With PET-MAD-S 1.6 (machine-learned potential), we obtain for Ag2BiSbSe4 in Cmme a formation energy of -0.24 eV per atom.

When unstrained Cr2Ti (P63/mmc) is measured, the volume is 14.05 Å³/atom (diffraction). Calculations on C14 Cr2Ti in No. 194 (ε_biax = -2.25% in the (10-10) plane) with HSE06 yield a volume of 12.7 Å³ per atom.

With SOGGA, we obtain for Sn2MnTe4 in C2/m (spins up-up-down) a magnetic moment of 0.17 μB per atom.

Measurements on Al (phase not stated) at ambient pressure find a band gap of 0 eV (a metal, no gap). With HSE06, we obtain for hexagonal close-packed Al (5 GPa) a calculated band gap of 0.00 eV.

With PBEsol, we obtain for CdAs2 in No. 98 (ε_biax = +2% in the (110) plane) (remark: doubtful: the gap is so narrow that the bands may be crossed or inverted) a calculated smallest direct gap of 0.744 eV.

Calculations on tetragonal CHN (1.5 GPa) with LDA (remark: without LO-TO splitting) yield a highest zone-center phonon of 2836 cm⁻¹.

Calculations on ordered ZnS0.5Se0.25Te0.25 in No. 156 (+2% strain along [0001], no Poisson relaxation) with GLLB-SC yield a calculated band gap of 0.64 eV.

Calculations on SrCo3 in R-3m (on the lattice of SrCu3) with LDA yield a magnetic moment of 1.00 μB per atom.

In the lab, unstrained PbTe (rocksalt, Fm-3m) shows a smallest direct gap of 0.32 eV (300 K, direct). With HSE06, we obtain for PbTe in No. 194 (+2% strain along [0001], no Poisson relaxation) a calculated smallest direct gap of 0.646 eV, a median energy of the optical transitions of 2.954 eV, an energy relative to the unstrained cell of 3.243 meV/atom and a uniaxial stress, positive in tension of 1.473 GPa.

Calculations on Mo2WSe4Te2 in No. 156 (ε_[11-20] = +2.4%, uniaxial) with HSE06+D3 yield a calculated smallest direct gap of 0.979 eV, a hole mass (harmonic mean over directions) of 0.637 m_e, an energy relative to the unstrained cell of 6.138 meV/atom and a uniaxial stress, positive in tension of 3.677 GPa.

With SevenNet-0 (machine-learned potential), we obtain for AlB3N3P in No. 38 a formation energy of -0.50 eV per atom.

With r2SCAN, we obtain for ordered CdS0.5Se0.5 in No. 141 a formation energy of -0.67 eV per atom.

With r2SCAN, we obtain for Zn2Cr4CN in No. 164 a calculated band gap of 0.00 eV.

Calculations on CdSr2H6 in No. 139 (using the Ba2CdH6 cell parameters) with MS2 yield a calculated band gap of 1.45 eV.

With r2SCAN, we obtain for HfAl5N6 in No. 12 a volume of 8.9 Å³ per atom.

With r2SCAN+D3(BJ), we obtain for MoNbSe4 in No. 6 a formation energy of -0.86 eV per atom.

Calculations on C14H6Br2O2 in No. 2 (8 GPa) with GW (G₀W₀@PBEsol) yield a calculated band gap of 2.07 eV.

With r2SCAN+D3(BJ), we obtain for HfZrI4Cl2 in C2 (+2% biaxial strain in the (001) plane, other dimensions held) (remark: doubtful) an onset of strong absorption (10 per μm) of 0.551 eV.

With DD-RSH-CAM, we obtain for Hg2SiSe4 in No. 121 (using the Hg2SiS4 cell parameters) a calculated band gap of 1.97 eV.

With HSE06, we obtain for GaNbZrC in No. 164 (P3m1 configuration, 0% heteroatomic pairs) (remark: doubtful: it includes the strain energy of another functional's geometry) an energy relative to the P-6m2 order with 33% unlike pairs of 17.93 meV/atom.

Calculations on PSnF7 in No. 2 with rVV10 (remark: doubtful) yield a hole mass (harmonic mean over directions) of 4.045 m_e.

With PBEsol, we obtain for Y2N3 in No. 164 a lowest optical phonon at the zone centre (negative if imaginary) of 97.73 cm⁻¹.

With r2SCAN, we obtain for NiO2F in No. 20 a bulk modulus of 117 GPa.

Calculations on ordered Sn0.5Ge2.5Pb in No. 25 (ε_[001] = -2.25%, uniaxial) with MS1 yield a calculated band gap of 0.00 eV.